Simulation summary

WRh [Pmma] was studied in PET-OMAD-S (machine-learned potential) (remark: without LO-TO splitting), where its highest optical phonon frequency at Γ equals 239 1/cm.
Within DFT-r2SCAN, Cd3Be5S4Se4 [P3m1] is found to have an effective mass of electrons of 0.30 mₑ.
Within GFN1-xTB (tight binding), MgTi2O4 [Cmcm] (-1.5% biaxial strain in the (001) plane) is found to have an atomic volume of 8.6 Å³/atom.
NbTa₃C₂ [C2/m] (ε_biax = +1.5% in the (001) plane) was studied in DFT-r2SCAN, where its calculated energy gap equals 0.00 eV.
Ti5Co3 [P4/mmm] was studied in DFT (LDA), where its electronic density of states near the Fermi level (within about 0.2 eV) equals 1.016 states/eV per atom.
Co₈Fe₄AlSi₃ [Pm-3m] (ε_biax = +3% in the (001) plane) was studied in DFT-PBEsol, where its magnetic moment per atom equals 1.30 μB per atom.
Al₂W₂O₇ [C2/m] (under 10 GPa pressure) was studied in DFT-HSE06 (remark: doubtful), where its calculated energy gap equals 0.57 eV.
V₅MnOs₄ [P4/mmm] was studied in DFT-PBEsol, where its min. optical phonon freq. at Γ (imag. as negative) equals 61.36 1/cm.
Pd₇In [I4/mmm] (uniaxial strain ε = -4.5% along [001]) was studied in DFT-r2SCAN, where its electronic density of states near the Fermi level (within about 0.2 eV) equals 1.195 states/eV per atom and its uniaxial stress (+ tensile, − compressive) equals -2.461 GPa.
Within PBEsol+DMFT, TiMoRuCo₃ [R3m] is found to have a largest screened d-shell local moment in the paramagnetic phase of 0.319 Bohr magnetons, a largest instantaneous d-shell moment m_inst of 1.823 Bohr magnetons and a QP mass enhancement of 1.413.
Within DFT-PBEsol, CuCoPtPd [Pmmm] is found to have a D_calc of 13.50 g/cm^3, an average nearest-neighbour interatomic distance of 2.595 angstrom, an a of 3.529 angstrom, a lattice parameter b of 3.806 angstrom, a lattice parameter c of 3.881 angstrom and a ⟨d⟩ from the Cu site to its 12 NNs of 2.645 angstrom.
PbZn4S3Se2 [C2/m] was studied in DFT (LDA) (remark: doubtful: the gap is so narrow that the bands may be crossed or inverted), where its calculated energy gap equals 0.02 eV.
Within AM05, TiFe₂In [P4/mmm] (two-up, two-down spin sequence) is found to have a magnetic moment per atom of 0.00 μB per atom.
Within DFT (LDA), Ni₉In₂GaN₃ [P-3m1] is found to have a calculated energy gap of 0.00 eV.
Within DFT-PBEsol, HfNiSi₃ [P2/m] (ε_biax = -0.8% in the (100) plane) is found to have an atomic volume of 14.4 Å³/atom.
Within EAM (force field), Fe₄CoPt₃ [P4/mmm] is found to have a min. optical phonon freq. at Γ (imag. as negative) of 55.42 1/cm.
SiC [P3m1] (uniaxial strain ε = -1% along [1-100]) was studied in DFT-PBEsol, where its atomic volume equals 10.3 Å³/atom. Measurements on unstrained SiC (24-layer polytype, R3m) find a volume of 10.37 Å³/atom (diffraction).
Fe₃Co₅ [Pmmm] was studied in MACE-MPA-0 (machine-learned potential), where its formation energy per atom equals -0.02 eV per atom.
Within DFT-HSE06, V₅ZnC₂ [Immm] is found to have an atomic volume of 11.1 Å³/atom.
Within DFT-PBEsol, Y₂Fe₃RuGe₄ [C222] is found to have a magnetic moment per atom of 0.15 μB per atom.
Within DFT-PBEsol, SrAlB₂O₆ [R-3] is found to have a D_calc of 3.576 g/cm^3, an average nearest-neighbour interatomic distance of 1.541 angstrom, an a of 4.841 angstrom, a lattice parameter c of 15.94 angstrom and a ⟨d⟩ from the Al site to its 6 NNs of 1.898 angstrom.
ZrHfSnSe₆ [P3m1] (in the ZrTiSnSe₆ lattice) was studied in HSE12, where its calculated energy gap equals 1.01 eV.
Within PBEsol+SOC, CeP5 [P21/m] is found to have an electronic density of states near the Fermi level (within about 0.4 eV) of 1.299 states/eV per atom and a largest atomic spin magnetic moment of 0.034 Bohr magnetons.
W₂FeB₂ [P4/mbm] ([001] axis strained by +1.5%, remaining dimensions unchanged) was studied in DFT-PBEsol, where its average nearest-neighbour interatomic distance equals 2.126 angstrom, its smallest first-neighbour distance of tungsten equals 2.316 angstrom and its maximum first-shell bond length around tungsten equals 2.344 angstrom.